(NH3OH)N5·2H2O (P21/c): theory against experiment

Volume. Calculations give 9.13 Å³/atom with HSE06+D3. Measurements give 9.18 Å³/atom (173 K, diffraction).